We ran r²SCAN on Pt3Pb2S2 (R-3m) and found that its magnetization M is 0.0 Bohr magnetons per atom.
When CoFe2TiO6 (R3, no. 146) is calculated with r2SCAN+U, the maximum on-site magnetic moment is 3.95 μ_B, the magnetization is 0.80 T and the energetic preference for ferromagnetism over the lowest-lying alternative ordering is -65 meV per magnetic atom.
When CsCuF4 (P4/mmm, no. 123) is calculated with r²SCAN, the density is 4.78 g cm⁻³, the formation energy ΔE_cp relative to the most competing phases is -20 meV/atom and the cohesion energy is 3.55 eV/atom.
We ran r²SCAN on CeZrSb (I4/mmm, no. 139) and found that its calculated band gap is 0.0 eV.
When MnFeCoSi (P42/mmc, no. 131) is calculated with r²SCAN, the maximum on-site magnetic moment is 2.85 μ_B, the magnetization is 1.08 T, the magnitude of the spin polarization at the Fermi level is 99 % and the energetic preference for ferromagnetism over the lowest-lying alternative ordering is 65 meV per magnetic atom. In experiments on MnFeCoSi (F-43m), the ordered moment is 2.22 μB (polycrystal, for Mn, 295 K, XMCD sum rules). In experiments on MnFeCoSi (quaternary Heusler, Y-type (LiMgPdSn), F-43m), the saturation moment per atom is 0.925 μB.
When Na3VO4·3H2O (R3, no. 146) is calculated with r²SCAN, the magnetization M is 0.0 Bohr magnetons per atom.
We ran HSEsol on KAgTe (P63/mmc, no. 194) and found that its average volume per atom is 31 Å³/atom.
When AgCuFe2Te4 (Pm) is calculated with r²SCAN, the magnetization M is 0.0 Bohr magnetons per atom.